First-principles data

| compound | symmetry | case | functional | remark | result | observed |
|---|---|---|---|---|---|---|
| silicon monoarsenide | - | neutral vacancy on the silicon sublattice (VSi) (site 2 of 3) in a sheet, 36-atom supercell | LDA | - | ionisation energy 5.15 eV | - |
| Mg$_2$SeI$_2$ | P$\bar{3}$m1 | two-dimensional structure, 3 ML | SevenNet-l3i5+D3(BJ) (machine-learned potential) | - | energy of cleavage 0.24 J m-2 | - |
| ilmenite-type nickel titanium trioxide | - | silver-for-nickel substitution (AgNi), on 1 of 8 sublattice sites | optPBE-vdW | not the ground state; doubtful: it includes the strain energy of another functional's geometry | substitution energy 2.20 eV | - |
| AlMn$_2$W(110) surface | Fm$\bar{3}$m | d$_{slab}$ = 8.3 Å | GGA-PBEsol | - | magnetic moment per atom 0.49 Bohr magnetons per atom | - |
| NiAl2O4 | Imma | neutral Al-on-Ni antisite, 28-atom cell, from the pure elements | HSE | doubtful: it includes the strain energy of another functional's geometry | formation enthalpy -1.16 eV | - |
| Ni$_2$MgCa$_2$ | Immm | - | r²SCAN | - | unit cell dimension a 4.146 Å; cell length b 5.674 Å; unit-cell edge length c 8.886 Å; calculated density 3.525 g/cc; mean nearest-neighbor separation 2.661 Å; smallest interatomic separation 2.343 Å | - |
| PdKCsH$_4$(100) surface | I$\bar{4}$m2 | d$_{slab}$ = 9.1 Å | r²SCAN | - | theoretical smallest valence-to-conduction band gap at the same k-point 3.062 eV | - |
| caesium silver bismuth chloride | I4/m | - | PET-OMAD-S (machine-learned potential) | - | V/N 30.4 A^3/atom | Cs2AgBiCl6 (Fm-3m): volume = 31.43 Å³/atom (293 K, diffraction) |
| Ga$_3$In$_2$AsSb$_4$(100) surface | Imm2 | d$_{slab}$ = 4.4 Å | HSE | - | theoretical smallest valence-to-conduction band gap at the same k-point 1.347 eV | - |
| ordered W$_{1.5}$Mo$_{1.5}$Pt | P4mm | - | r2SCAN+rVV10 | - | density of electronic states g(E) within roughly 0.4 eV on either side of the Fermi level 0.755 states/eV per atom | - |
| chalcopyrite AgGaSe2 | I-42d | Sb substituting for Ag, 1 in 8 | DD-r2SCANH | - | theoretical electronic gap between occupied and empty levels 0.646 eV | - |
| Pb$_7$S$_6$Te | R$\bar{3}$m | - | LAK | - | ΔE$_f$ -0.74 eV per atom | - |